First-principles data

In experiments on In0.5Ga0.5N (alloy, wurtzite, P63mc), the band gap is 1.75 eV (film, 295 K, optical absorption).
Task: estimate the PBEsol result for InGaN₂ [R3m].
Answer: calculated ε(lowest unoccupied) − ε(highest occupied) 0.188 eV and calculated largest E_g near the Fermi energy 0.227 eV

Q: What does LDA give for substitutional yttrium on the zinc site (site 2 of 5) in CdZn₅O₆ [P3m1] (1 in every 15 substituted)?
A: The calculated ε(lowest unoccupied) − ε(highest occupied) is 0.000 eV.

Task: estimate the PBE0@PBE result for tellurantimony (Sb₂Te₃) (+3% biaxial strain in the (0001) plane) (remark: doubtful).
Answer: calculated ε(lowest unoccupied) − ε(highest occupied) 0.626 eV

Q: What does HSE06 give for a neutral missing silicon atom (4-fold site) in SnSi₃O₈ [Immm] (periodic cell with 36 atoms)?
A: The calculated ε(lowest unoccupied) − ε(highest occupied) is 0.000 eV and the maximum spin magnetic moment on a single atom is 0.446 μ_B.

Q: What does PBE give for Br substituting for Te in PdTe2 [Pa-3] (6.25% Br)?
A: The calculated ε(lowest unoccupied) − ε(highest occupied) is 0.000 eV.

Q: What does optB88-vdW give for Sb substituting for Sn in SnPtS2Se2 [Pm] (1 in 4)?
A: The calculated ε(lowest unoccupied) − ε(highest occupied) is 0.000 eV.

Q: What does PBEsol give for ScNbSi₂ [Pmn2₁] (-2.4% biaxial strain in the (010) plane, indexed on the ordered cell)?
A: The calculated ε(lowest unoccupied) − ε(highest occupied) is 0.000 eV.

Task: estimate the LDA result for In₂GaN₃ [P3m1].
Answer: calculated ε(lowest unoccupied) − ε(highest occupied) 0.181 eV

Q: What does HSE06 give for substitutional lead on the aluminum site in Ga₃AlN₂P₂ [P3m1] (1 in every 4 substituted) (remark: doubtful: the step to a band edge, which was taken from another method's bands, may not hold here)?
A: The calculated ε(lowest unoccupied) − ε(highest occupied) is 0.000 eV.

Task: estimate the PBE result for Ga substituting for Si (site 3 of 5) in SnSi5C6 [P3m1] (20% Ga).
Answer: calculated ε(lowest unoccupied) − ε(highest occupied) 0.000 eV

Task: estimate the HSE06 result for a neutral palladium-on-platinum antisite in PtPdTe₄ [P2₁/c] (periodic cell with 24 atoms).
Answer: calculated ε(lowest unoccupied) − ε(highest occupied) 0.037 eV

Task: estimate the PBE result for a neutral missing tin atom (site 3 of 3) in SnSiC₂ [P3m1] (periodic cell with 36 atoms) (remark: doubtful: the moment doesn't fit the electron count, so bands are partly filled on this k-mesh).
Answer: calculated ε(lowest unoccupied) − ε(highest occupied) 0.000 eV

Q: What does mBJ give for Sn substituting for In in CuPt-ordered InGaSb2 [R3m] (1 in 7)?
A: The calculated ε(lowest unoccupied) − ε(highest occupied) is 0.000 eV.

Q: What does revPBE+D3(BJ) give for a neutral missing sodium atom (6-fold site) in Na₂Sr₂CS [P6̄] (periodic cell with 36 atoms)?
A: The calculated ε(lowest unoccupied) − ε(highest occupied) is 0.000 eV.

Q: What does revPBE+D3(BJ) give for Br substituting for Se (site 2 of 6) in BiSb3Se6 [R3m] (16.7% Br)?
A: The calculated ε(lowest unoccupied) − ε(highest occupied) is 0.000 eV.

Q: What does PBEsol give for In₄AlP₃Sb₂ [Cm]?
A: The calculated ε(lowest unoccupied) − ε(highest occupied) is 0.000 eV.